Calculated properties

HfO$_{4}$Si (Imm2, #44) (on the lattice of GeSiO4) was studied in r2SCAN meta-GGA (remark: doubtful), where its hole conductivity effective mass (directional harmonic mean) equals 1.819 m_0.
S$_{2}$TeZn$_{3}$ (P3m1, #156) was studied in PET-OMAD-S (machine-learned potential), where its V/N equals 22.0 A^3/atom.
Cl$_{8}$CuSbSn$_{2}$ (P4mm, #99) was studied in PET-MAD-S 1.6 (machine-learned potential) (remark: doubtful: it includes the strain energy of another functional's geometry), where its E$_{f}$ equals -0.76 eV/atom.
Ni$_{10}$O$_{17}$Sr$_{3}$ (C2/m, #12) was studied in PBE+U, where its cell parameter a equals 9.835 Å, its b equals 5.678 Å, its c-axis lattice parameter equals 12.82 Å and its conventional unit-cell parameter β equals 105.4 degrees.
Ba3ZrSn2O9 (P-3m1) was studied in DFT (PBE) (remark: doubtful: it includes the strain energy of another functional's geometry), where its E$_{f}$ equals -2.47 eV/atom.
MgCuO2 (magnesium copper oxide) (P-6m2) was studied in PET-OMat-S (machine-learned potential), where its V/N equals 11.2 A^3/atom.
Within optB88-vdW, GePt$_{3}$RuSi$_{3}$ (Pm, #6) (at 16 GPa) is found to have a V/N of 14.4 A^3/atom.
A 2D form of BiSbSe$_{3}$ was studied in HSE06@PBE, where its theoretical energy band gap equals 1.04 eV.
In the lab, Co (Fm-3m) shows a volume of 11.13 Å³/atom (diffraction). Within revPBE, beta-Co is found to have a V/N of 11.2 A^3/atom.
Within DFT (PBEsol), BaO$_{6}$PbZr$_{2}$ (Amm2, #38) (at 3 GPa) is found to have a V/N of 14.3 A^3/atom.
C$_{2}$MoSi (P$\bar{4}$m2, #115) (+3% biaxial strain in the (001) plane) was studied in PET-OMAD-S (machine-learned potential), where its V/N equals 11.8 A^3/atom.
Within PBE+D3(BJ), SeTeW (R3m, #160) is found to have a theoretical E$_{g}$ (direct) of 1.488 eV.
FeGeSc (P$\bar{6}$2m, #189) (-1.6% uniaxial strain along [0001]) was studied in CHGNet 0.3.0 (machine-learned potential), where its V/N equals 15.9 A^3/atom.
Experiment gives GeO2 (P42/mnm) a volume of 9.21 Å³/atom (diffraction). α-PbO2-type GeO2 (Pbcn) was studied in CHGNet 0.3.0+D3(BJ) (machine-learned potential), where its V/N equals 9.4 A^3/atom.
HfO$_{6}$SnZn$_{2}$ (R3, #146) (-1.6% biaxial strain in the (10-10) plane) was studied in r2SCAN meta-GGA, where its average electron effective mass equals 0.31 m_0.
cubic Br$_{3}$PbRb (at 2 GPa) was studied in HSEsol, where its theoretical E$_{g}$ (direct) equals 1.837 eV.